First-principles data

r²SCAN run on Al10 Mo1 W1 (space group P312), V_Al^{0} (site 2 of 5), 36-atom host supercell, chemical potentials taken from the elemental phases (remark: doubtful: it includes the strain energy of another functional's geometry) finished: formation energy E_f = 2.1 eV
PBE run on C5 Ti8 (space group R-3m), N_i^{0}, 26-atom supercell (remark: doubtful: the average over energy may be far from the value at the Fermi level itself, and can even change the other way) finished: mean density of states in a window of roughly ±0.4 eV centred on E_F = 0.460 states/eV per atom
PBE run on Ir1 O4 Ti1 (space group P21/c), (010) slab, slab thickness = 7.3 Å finished: E_surf = 1.4 J/m^2
revPBE run on N2 Na3 O6 P1 (space group Imm2), (010) slab, slab thickness = 5.2 Å (remark: doubtful: it includes the strain energy of another functional's geometry) finished: E_surf = 0.2 J/m^2
PBEsol run on B2 CoAl (space group Pm-3m) finished: mean density of states in a window of roughly ±0.2 eV centred on E_F = 0.424 states/eV per atom, average v_F = 3.221 10⁵ m/s
PBE run on Ge1 Se2 (space group I-42d), (110) slab, slab thickness = 10.7 Å finished: calculated smallest direct gap = 1.411 eV; vs experiment: bulk Ge1 Se2 (P21/c): band gap 2.5 eV (crystalline)
optB88-vdW run on Ag2 Ba1 Ga1 (space group R-3m), (11-20) slab, slab thickness = 9.1 Å finished: work function φ = 3.1 eV
LDA run on N5 Ti4 Zr1 (space group C2/m) finished: mean density of states in a window of roughly ±0.4 eV centred on E_F = 0.412 states/eV per atom
PBE run on Co1 Cu1 Ni1 (space group Imm2), (010) slab, slab thickness = 9.0 Å finished: E_surf = 2.1 J/m^2
MACE-MPA-0 (machine-learned potential) run on fluorite-type CoSi2 (space group Fm-3m), (111) slab, slab thickness = 9.3 Å finished: E_surf = 1.5 J/m^2
PBE run on La3 O4 Zn1 (space group P-43m) finished: heat of formation = -2.5 eV/atom
HSE06@PBE run on Hf1 O4 Zr1 (space group P21), N_O (site 2 of 4), doped with 12.5% nitrogen finished: calculated widest band gap in the vicinity of the Fermi level = 2.228 eV, calculated HOMO-LUMO gap = 1.765 eV, net spin magnetization integrated over the cell = 1 μB, maximum local spin moment = 0.260 μB
PBEsol run on Mg1 Te3 Zn2 (space group Imm2), V_Mg^{0}, 30-atom supercell finished: calculated widest band gap in the vicinity of the Fermi level = 1.470 eV, calculated HOMO-LUMO gap = 0.000 eV
PET-OMat-S (machine-learned potential) run on sulvanite-type Cu3TaS4, S_Cu^{0}, 32-atom host supercell, chemical potentials taken from the elemental phases finished: formation energy E_f = 1.4 eV
HSE06 run on Al5 In1 N6 (space group P3m1), C_N (site 4 of 6), doped with 16.7% carbon finished: calculated widest band gap in the vicinity of the Fermi level = 0.270 eV, calculated HOMO-LUMO gap = 0.000 eV
r2SCAN+SOC run on In2Ga4PSb5 (space group Pm), Ge substituting for Sb (site 2 of 5), 1 in 10 (remark: doubtful: it includes the strain energy of another functional's geometry) finished: energy of substitution = 0.5 eV
optB88-vdW run on S2 W1 (space group P63/mmc) finished: calculated bandgap energy = 0.9 eV; vs experiment: band gap 1.4 eV (bulk, indirect)
PBE run on Al1 In1 Mg1 N4 Ti1 (space group P3m1), V_Mg^{0}, 32-atom host supercell, chemical potentials taken from the elemental phases (remark: doubtful: it includes the strain energy of another functional's geometry) finished: formation energy E_f = 4.7 eV
optB88-vdW run on Pd1 S1 Se1 (space group Pca21), (010) slab, slab thickness = 5.7 Å finished: calculated smallest direct gap = 1.006 eV; vs experiment: bulk Pd1 S1 Se1 (alloy, Pbca): band gap 0.65 eV
PET-MAD-S 1.6 (machine-learned potential) run on C3 Ge1 Sn1 Zr3 (space group R3m) finished: volume = 18 Å³ per atom
PBE run on RhCo (space group R-3m), (11-20) surface, 7.9 Å film finished: E_surf = 2.2 J/m^2
PBEsol run on C2 V1 W1 (space group Pmm2), Cr_V, doped with 12.5% chromium finished: lattice parameter a = 2.759 Å, b lattice parameter = 2.846 Å, unit-cell parameter c = 4.915 Å, mean dopant–neighbour distance over the 6 closest atoms = 2.102 Å, volume change per atom = -0.624 %
PBEsol run on As1 Ga1 In2 P2 (space group Imm2) finished: calculated smallest direct gap = 0.331 eV
WC run on Co2 Fe1 Si6 (space group P-3m1), (10-10) slab, slab thickness = 6.5 Å (remark: doubtful) finished: work function φ = 4.6 eV
WC run on Al1 In1 N1 Sb1 (space group P3m1), (11-20) slab, slab thickness = 5.8 Å finished: E_surf = 0.5 J/m^2
PBE run on CaMnBi2 (space group P4/nmm), (100) surface, 4.5 Å film (remark: not the ground state) finished: net spin moment = 1.0 μB/atom
PBE+D3(BJ) run on Cd1 Cl6 Ge1 (space group R3), free-standing 2D crystal, 2-layer stack (remark: doubtful) finished: IP = 7.7 eV
PBE run on BaPbSSe (space group R3m), (11-20) surface, 6.8 Å film finished: CBM depth below vacuum = 2.9 eV
r²SCAN run on defect chalcopyrite ZnGa2Se4 finished: heat of formation = -0.8 eV/atom
PBE run on Cd1 Hg2 S3 Se1 Zn1 (space group Pmm2) finished: transverse acoustic velocity v_T in polycrystalline form = 1.726 km/s, θ_D from elastic constants = 195.6 K
rVV10 run on Ge2 S1 Se1 (space group P21/m), free-standing 2D crystal, 2-layer stack finished: cleavage energy = 0.5 J/m^2
WC run on SiZrO4 (space group I-4m2), Ta substituting for Zr, under -3.6% of biaxial strain in the (001) plane (on the ordered crystal's own axes), 1 in 5 (remark: doubtful: it includes the strain energy of another functional's geometry) finished: energy of substitution = 3.2 eV